- FeWCl₆ (C2/c, monoclinic): r²SCAN+U+rVV10 theoretical least direct gap 1.49 eV
- Ba₂LuPaO₆ (I4/m, tetragonal): hybrid DFT (HSE06) theoretical band gap 5.34 eV
- Mg₃Sb₂ (P4̄m2, tetragonal): BEEF-vdW volume 30.3 Å³/atom; vs experiment: Mg3Sb2 (P-3m1): volume = 26.18 Å³/atom (diffraction)
- CuNi₂F₆ (C2/m, monoclinic): DFT-PBE volume 11.6 Å³/atom
- SrPd₂AlGe (I4mm, tetragonal): DFT (r2SCAN) net magnetic moment 0.00 μB/atom
- Ag₃Ti₂F₁₄ (P1, triclinic): r²SCAN+U net magnetic moment 0.05 μB/atom
- Hf₂Zr₂Ga₃ (P6/mmm, hexagonal): DFT (r2SCAN) formation energy -0.55 eV/atom
- beta-tin-type InSb (I-4m2): DFT (r2SCAN) net magnetic moment 0.00 μB/atom